Calculated properties

We ran DFT-r2SCAN on orthorhombic CaEr₆Ir₂Po₂ (Imm2) (remark: 4f moments left out) and found that its maximum local moment m_max is 0.13 μ_B, its saturation magnetization is 0.05 T and its magnitude of the spin polarization at the Fermi level is 2 %.
When K2OsNbO6 (P4/mmm) is calculated with DFT-r2SCAN, the magnetization M is 0.0 Bohr magnetons per atom.
When rhombohedral Lu₂Hf₂BS₃ (R3̄m) (no spin) is calculated with DFT-PBE, the compression modulus is 116 GPa.
When monoclinic ZnNi₄O₈ (C2/m) is calculated with r2SCAN+U (remark: the magnetic order is undecided), the maximum local moment m_max is 1.57 μ_B, the saturation magnetization is 0.17 T, the magnitude of the spin polarization at the Fermi level is 100 % and the energy change from FM to the most stable non-FM ordering is 9.1 meV per magnetic atom.
We ran DFT-r2SCAN on monoclinic I₂O₅ (Pc) and found that its magnetization M is 0.0 Bohr magnetons per atom.
We ran DFT-r2SCAN on tetragonal Co₂Si₃ (P4̄c2) and found that its theoretical bandgap is 0.0 eV.
We ran HSEsol on Cs2PtSb2 (Cmcm) and found that its theoretical bandgap is 0.0 eV.
When orthorhombic BeHF (Cmc2₁) is calculated with DFT-HSE06, the theoretical bandgap is 6.8 eV.
When FeCl2·2H2O (C2/m) is measured, the saturation moment per atom is 0.4722 μB (in a saturating field, 4 K, static-field magnetization). When rokühnite (FeCl₂·2H₂O) is calculated with r2SCAN+rVV10, the maximum local moment m_max is 3.38 μ_B, the saturation magnetization is 0.00 T and the energy change from FM to the most stable non-FM ordering is -2 meV per magnetic atom.
When CuSbSe2 (Pnma) is measured, the formation enthalpy is -98.5 kJ/mol (298 K, EMF). We ran HSEsol on příbramite (CuSbSe2) (Pnma) and found that its E_f is -0.2 eV/atom.
We ran r2SCAN+rVV10 on tetragonal Ba₂CdBeTe₄ (I4̄2m) and found that its volumetric mass density is 5.99 g/cm3, its ΔE vs. competing phases is 102 meV atom⁻¹ and its cohesive energy (E_coh) is 3.66 eV/atom.
When InOOH-type ScO(OH) is calculated with r2SCAN0, the theoretical bandgap is 7.5 eV.
When orthorhombic SrMgF₄ (Cmc2₁) is calculated with r2SCAN0, the magnetization M is 0.0 Bohr magnetons per atom.
In experiments on Na2ZnSiO4 (Pc), the volume is 12.51 Å³/atom (diffraction). When monoclinic Na₂ZnSiO₄ (Pc) is calculated with DFT-r2SCAN, the volume per atom is 12 Å3/atom.
We ran DFT-r2SCAN on NaSrCu2F7 (C2/c) and found that its maximum local moment m_max is 0.76 μ_B, its saturation magnetization is 0.00 T and its energy change from FM to the most stable non-FM ordering is -10 meV per magnetic atom.
We ran DFT-r2SCAN on triclinic NaLi₃MoO₅ (P1̄) and found that its volume per atom is 10 Å3/atom.
We ran DFT-r2SCAN on Pa8Ni6In (R-3) and found that its modulus of rigidity is 32 GPa and its modulus of elasticity in tension is 87.7 GPa.
We ran HSEsol on orthorhombic BaSrHfO₄ (Pnma) and found that its theoretical minimum direct energy gap is 5.32 eV, its bandgap calculated with spin–orbit coupling (SOC) is 5.23 eV, its volumetric mass density is 7.13 g/cm3 and its ΔE vs. competing phases is 41 meV atom⁻¹.
Measurements on Sr3Fe2O5Br2 (I4/mmm) find an ordered moment of 4.08 μB (for Fe, 4 K, neutron powder diffraction). We ran r2SCAN+U+rVV10 on tetragonal Sr₃Fe₂O₅Br₂ (I4/mmm) and found that its maximum local moment m_max is 3.75 μ_B, its saturation magnetization is 0.00 T and its energy change from FM to the most stable non-FM ordering is -299 meV per magnetic atom.
We ran DFT-HSE06 on trigonal BeHfN₂ (P3m1) and found that its theoretical bandgap is 3.1 eV.
When ZnGeAs2 (I-42d) is measured, the volume is 22.40 Å³/atom (diffraction). When chalcopyrite ZnGeAs₂ is calculated with r2SCAN+rVV10, the volume per atom is 22 Å3/atom.
When BaBiTeS2 (Pm) is calculated with r2SCAN+rVV10, the volumetric mass density is 5.76 g/cm3 and the cohesive energy (E_coh) is 3.83 eV/atom.
In experiments on KBe2(BO3)F2 (R32), the density is 2.4 g/cm³ (single crystal). When rhombohedral KBe₂(BO₃)F₂ (R32) is calculated with DFT-r2SCAN, the volumetric mass density is 2.44 g/cm3, the ΔE vs. competing phases is -26 meV atom⁻¹ and the cohesive energy (E_coh) is 5.81 eV/atom.
We ran DFT-r2SCAN on orthorhombic Ti₂Mn₃Pt₅Sb₅ (Imm2) and found that its volumetric mass density is 10.16 g/cm3, its ΔE vs. competing phases is -3 meV atom⁻¹, its cohesive energy (E_coh) is 4.75 eV/atom and its density of states at the Fermi energy is 0.21 per eV per atom.
When hexagonal K₂NaAs (P6₃/mmc) is calculated with r2SCAN+rVV10, the volumetric mass density is 2.31 g/cm3, the ΔE vs. competing phases is -22 meV atom⁻¹ and the cohesive energy (E_coh) is 2.03 eV/atom.
When tetragonal Li₂TiN₂ (P4₂/nmc) is calculated with DFT-r2SCAN, the volumetric mass density is 2.96 g/cm3, the ΔE vs. competing phases is 91 meV atom⁻¹ and the cohesive energy (E_coh) is 4.64 eV/atom.
We ran DFT-r2SCAN on monoclinic NaLu₅S₈ (P2/m) and found that its E_f is -2.2 eV/atom.
We ran r2SCAN+rVV10 on Rb3VSe4 (I-43m) and found that its magnetization M is 0.0 Bohr magnetons per atom.
We ran DFT-r2SCAN on tetragonal ZrTiGe (P4/nmm) and found that its maximum local moment m_max is 0.76 μ_B, its saturation magnetization is 0.19 T, its magnitude of the spin polarization at the Fermi level is 12 % and its energy change from FM to the most stable non-FM ordering is 1.6 meV per magnetic atom.
When trigonal Ba₃FeTa₂O₉ (P3̄m1) is calculated with r2SCAN+U, the E_f is -3.2 eV/atom.
We ran r2SCAN+U on CaMn6O12 (P-1) and found that its volumetric mass density is 3.60 g/cm3 and its ΔE vs. competing phases is 50 meV atom⁻¹.
When Fe2Ni (P-3m1) is calculated with DFT-r2SCAN, the volume per atom is 11 Å3/atom.